{"formula": "ScAuGe", "sg": "P6_3mc, no. 186", "case": "-0.5% uniaxial strain along [11-20]", "measured": "unstrained ScAuGe (P63mc): volume = 18.34 Å³/atom (diffraction)", "xc": "MACE-MPA-0 (machine-learned potential)", "average volume per atom [Å3/atom]": 18.8}
{"formula": "ZnBiI", "sg": "Cmcm", "xc": "HSE06+D3(BJ)", "average volume per atom [Å3/atom]": 34.1}
{"formula": "Cs2Na2HgAs2", "sg": "R-3m, no. 166", "xc": "mBEEF", "average volume per atom [Å3/atom]": 38.7}
{"formula": "TaAlC2", "sg": "P4/mmm", "xc": "SevenNet-0 (machine-learned potential)", "average volume per atom [Å3/atom]": 10.7}
{"formula": "BaLaAu4", "sg": "Cmmm", "xc": "DFT (r2SCAN)", "average volume per atom [Å3/atom]": 26.5}
{"formula": "InGa3PSb3", "sg": "P3m1, no. 156", "xc": "DFT (r2SCAN)", "average volume per atom [Å3/atom]": 28.2}
{"formula": "AlSiSe", "sg": "R-3m, no. 166", "xc": "optB88-vdW", "average volume per atom [Å3/atom]": 23.8}
{"formula": "ZnAg", "sg": "R-3m, no. 166", "measured": "ZnAg (Pm-3m): volume = 15.72 Å³/atom (diffraction)", "xc": "r2SCAN+D3(BJ)-ATM+SOC", "average volume per atom [Å3/atom]": 15.5}